Calculated properties

* TbCo₂Ge₂ (I4/mmm): GGA-PBE (remark: 4f moments left out) net moment 0.0 μB/atom
* CrOCl (Pmmn), transition: Curie: r2SCAN+U fit to orders Curie-Weiss temperature by the fit to orders 131 K, magnon bandwidth by the fit to orders 38 meV; vs observed: Curie-Weiss temperature = 19.2 K (from the magnetic susceptibility, on a single crystal)
* Ba₂MnNbO₆ (I4/mmm): r2SCAN+U+rVV10 net moment 0.0 μB/atom
* Ni5MnO6 (P-3m1): r2SCAN+U density 6.53 g/cm³, energy above competing phases 7 meV/atom
* AlSbTe (C2/m): r2SCANh energy of formation -0.4 eV/atom
* Y₃Au₃Sb₄ (I-43d), compare: elements: RPBE volume in RPBE 25.27 Å³ per atom, formation energy in RPBE -0.807 eV per atom; vs observed: volume = 23.66 Å³/atom (diffraction)
* IrSi₃P₃ (Cmc2₁): r²SCAN energy of formation -0.5 eV/atom
* FeTcF6 (R-3): r²SCAN shear modulus 25.4 GPa, Young's modulus 58 GPa
* Sr₂ZnGe₂O₇ melilite: r²SCAN energy of formation -2.4 eV/atom
* CoMn₂Br₆ (Pnnm): r2SCAN+U net moment 0.0 μB/atom
* TiCoRuGa (F-43m): r²SCAN energy of formation -0.6 eV/atom
* TiVC₂ (I4₁/amd), compare: mixture: LDA against the same mixture energy in LDA above the mixture of its competing phases 29 meV per atom